Computed values

Formula & Space group & Case & expt. & Theory & Result \\
\hline
MnGeO$_4$ & Cmmm & - & - & r2SCAN+rVV10 & volume per atom 9.2 A^3/atom \\
Li$_2$Ag$_4$Ca$_3$Mg$_3$F$_{18}$ & P4/mbm & - & - & DFT-HSE06 & theoretical band gap 4.32 eV \\
Pd$_6$PtGeTe$_2$ & I4mm & - & - & DFT-r2SCAN & magnetic moment per atom 0.00 Bohr magnetons per atom \\
Li$_2$Cd$_3$SnP$_4$ & I-42m & - & - & r2SCAN+rVV10 & density ρ 4.63 g/cm³; ΔE vs. competing phases 60 meV per atom; cohesive energy of the solid 2.83 eV/atom \\
Li2FeSiO4 & Pmn21 & - & - & r2SCAN+U & maximum local magnetic moment 3.34 Bohr magnetons; magnetization 0.00 T; energy of the lowest non-ferromagnetic order relative to the ferromagnetic state -4 meV per magnetic atom \\
brannerite-type CuV2O6 & C2/m & - & CuV2O6 (triclinic, P-1): ordered moment 0.72 μB (for Cu, 0 K, powder neutron diffraction with NMR extrapolation) & r2SCAN+U+rVV10 & maximum local magnetic moment 0.72 Bohr magnetons; magnetization 0.00 T; energy of the lowest non-ferromagnetic order relative to the ferromagnetic state -5 meV per magnetic atom \\
Zr$_2$NbO$_2$N$_3$ & Cmcm & - & - & DFT-HSE06 & theoretical band gap 3.65 eV \\
BaHf$_6$Ta$_2$Sb$_4$S$_{24}$ & P-1 & - & - & DFT-r2SCAN & shear modulus 17 GPa; modulus of elasticity 41 GPa \\
Y2BeAl2O7 & P-421m & - & - & an estimate of Ce³⁺'s light (r2SCAN+U ΔSCF and a learned potential's force constants, scaled to measurement) & estimated photon energy of 5d → 4f emission from trivalent cerium 2.82 eV \\
aluminium nitride & Cmc2$_1$ & - & - & DFT-r2SCAN & magnetic moment per atom 0.00 Bohr magnetons per atom \\
(211)-oriented Ba$_4$Rh$_6$O$_{19}$ surface & I23 & - & - & DFT-r2SCAN & surface formation energy 0.92 J/m^2 \\
Bi3SbSe6 & P21/m & - & - & r2SCAN+rVV10 & magnetic moment per atom 0.00 Bohr magnetons per atom \\
Hf$_{12}$O$_{23}$ & P1 & - & - & SCAN & density ρ 8.39 g/cm³ \\
Tl$_2$Pd$_3$S$_4$ & Fmmm & - & - & DFT-r2SCAN & magnetic moment per atom 0.00 Bohr magnetons per atom \\
Mg2Ni4Ir9Cu5 & R3m & - & - & DFT-r2SCAN & formation energy 0.04 eV/atom \\
lithium metagermanate & C2/c & - & Li2GeO3 (Cmc21): optical gap 6.0 eV & DFT-HSE06 & theoretical E$_g$^dir 6.66 eV; theoretical energy gap including spin-orbit interaction 6.47 eV \\
(11-23)-oriented Al$_2$SiS$_2$ surface & R-3m & - & - & r2SCAN+D4 & surface formation energy 1.00 J/m^2 \\
Ga$_4$Al$_5$Sb$_9$ & P3m1 & - & - & r2SCAN+rVV10 & volume per atom 28.9 A^3/atom \\
Cu$_3$Hg$_4$Ga & P4/mmm & - & - & DFT-r2SCAN & formation energy 0.15 eV/atom \\
NaAlS$_2$ & I-42d & - & - & DFT-r2SCAN & shear modulus 14 GPa; modulus of elasticity 38 GPa \\
ZrTiIn2 & I4/mmm & - & - & DFT-r2SCAN & magnetic moment per atom 0.00 Bohr magnetons per atom \\
Pt$_3$In & I4/mmm & no spin & Pt3In (Pm-3m): volume 15.86 Å³/atom (diffraction) & DFT-r2SCAN & volume per atom 16.3 A^3/atom \\
CoAlGe & Pnma & - & - & DFT-r2SCAN & density ρ 6.18 g/cm³; ΔE vs. competing phases 133 meV per atom; cohesive energy of the solid 4.29 eV/atom; electronic density of states at the Fermi level N(E$_F$) 0.55 per eV per atom \\
Fe5Ni6Ga & P-3m1 & - & - & DFT-r2SCAN & formation energy -0.10 eV/atom \\